Crystal	Space group	Case	Method	Remark	Computed minimum vertical band gap [eV]	experiment
BeCN2	I-4m2	(100) surface, 5.9 Å film	r2SCAN	-	4.912	-
Rb2NiSb2	Cmcm	-	r2SCAN+rVV10	-	0.373	-
monoclinic zinc molybdate	#15	2D form, 2L	HSE06	-	4.353	bulk ZnMoO4 (P2/c): band gap 3.17 eV (powder, diffuse reflectance)
(11-20) rhombohedral Hg3MgS3Se surface	#160	d_slab = 10.4 Å	PBEsol	-	0.839	-
AuCoO2	R-3m	-	HISS	-	2.847	-
(11-20) trigonal MgRbSbBr6 surface	#149	d_slab = 3.5 Å	r2SCAN	doubtful: the cell's symmetry or starting geometry may have kept it from a lower structure	2.387	-
(10-10) trigonal RhKSe2 surface	#164	d_slab = 13.2 Å	optB88-vdW	-	0.548	-
monoclinic titanium disulfide	#12	2D form, 1L nanosheet	r2SCAN	-	0.630	-
(100) tetragonal cesium silver bismuth chloride surface	#87	d_slab = 3.8 Å	r2SCAN	doubtful: the gap is so narrow that the bands may be crossed or inverted	0.035	-
CdInSbSe	R3m	(11-20) surface, 9.0 Å film	HSE06	-	1.733	-
Zn2HgS3	-	slab model of the (11-20) surface, ~8 Å thick, indexed on the ordered crystal's axes, outermost S replaced by Se	PBEsol	-	1.613	-
(001) rutile titanium dioxide surface	#136	d_slab = 7.4 Å	r2SCAN	-	2.030	bulk TiO2 (rutile, P42/mnm): smallest direct gap 3.2 eV
SrIn2N2	P63/mmc	(11-20) surface, 7.0 Å film	LDA	-	0.243	-
(010) orthorhombic HfBaSe3 surface	#63	d_slab = 10.7 Å	HSE06	-	1.261	-
(010) α-rubidium telluride surface	#62	d_slab = 11.0 Å	HSE12s+SOC	-	2.003	-
(010) orthorhombic MgCa2O3 surface	#71	d_slab = 11.6 Å	HSE03	-	3.991	-
(010) monoclinic SnSr5Se6 surface	#12	d_slab = 6.5 Å	LDA	-	1.342	-
YBiO3	R-3	(0001) surface, 19.7 Å film	r2SCAN	-	2.861	YBiO3 (defective fluorite-type cubic, Fm-3m): smallest direct gap 3.6 eV (film, spectroscopic ellipsometry and optical transmission)
(100) tetragonal Ba4As2O surface	#107	d_slab = 10.1 Å	N12-SX	-	0.842	-
MgBi2O6	P42/mnm	(001) surface, 9.8 Å film	HSE06	-	1.930	MgBi2O6 (P42/mnm): band gap 1.8 eV (approximate, n-type conducting)
(11-20) rhombohedral Ga4InNAs4 surface	#160	d_slab = 7.8 Å	HISS	-	1.867	-
tetragonal yttrium tantalate	#109	-	LDA	-	3.588	YTaO4 (C2/c): optical gap 5.0 eV (single crystal, absorption edge from Tauc plots of polarized transmittance)
(001) orthorhombic VCa3N3 surface	#63	d_slab = 7.5 Å	HISS	-	1.085	-
Ti2N2O	Cmc21	(010) surface, 9.0 Å film	HSE06	-	3.311	-
(010) orthorhombic SnHfGe2O8 surface	#44	d_slab = 9.9 Å	HSE06	-	3.506	-
monoclinic Mo3S5Te	#8	2D form, 2L	HSE06+D3	-	1.385	-
(110) monoclinic Mg2Si3O8 surface	#12	d_slab = 9.4 Å	HISS	-	7.270	-
(110) tetragonal vanadium nitride surface	#109	d_slab = 5.6 Å	HISS	-	1.404	-
Ga3Al2N2Sb3	Cm	(010) surface, 5.7 Å film	LDA	-	0.564	-
Ag2SiAs2	I-42d	(110) surface, 14.4 Å film	HSE06	-	1.520	-
(11-20) trigonal ZnCdBa2O2S2 surface	#156	d_slab = 6.1 Å	r2SCAN+rVV10	-	2.593	-
(010) Rh2O3(II)-type gallium oxide surface	-	d_slab = 7.5 Å	HSEsol	-	2.587	bulk Ga2O3 (β, monoclinic, C2/m): smallest direct gap 4.76 eV